Computed values

Within optB88-vdW, AlN (F-43m) is found to have a volume of 10.8 Å³/atom. Experimentally, AlN (P63mc) has a volume of 10.43 Å³/atom (diffraction). Within PBEsol, LiAg2Al (Fm-3m) is found to have a volume of 15.2 Å³/atom. When LiAg2Al (Fm-3m) is measured, the volume is 15.74 Å³/atom (diffraction). InGa4N5 (I-4m2) was studied in PET-OMAD-S+D3(BJ) (machine-learned potential), where its volume equals 11.9 Å³/atom. Within SevenNet-l3i5 (machine-learned potential), HfV<sub>2</sub>Nb<sub>2</sub>N<sub>5</sub> (I4mm) is found to have a volume of 10.5 Å³/atom. LiAgTaNbO<sub>6</sub> (R3) (+1% strain applied along the [1-100] axis) was studied in PET-MAD-S 1.6 (machine-learned potential), where its volume equals 11.6 Å³/atom. β-silicon nitride (P6<sub>3</sub>/m) (+1% strain applied along the [0001] axis) was studied in non-SCC DFTB (tight binding), where its volume equals 10.5 Å³/atom. In the lab, unstrained Si3N4 (P63/m) shows a volume of 10.40 Å³/atom (295 K, diffraction). TiNiSi4 (Amm2) (at 8 GPa) was studied in r2SCAN, where its volume equals 12.5 Å³/atom. Within PBE, CrFeO<sub>3</sub> (R32) is found to have a volume of 9.9 Å³/atom.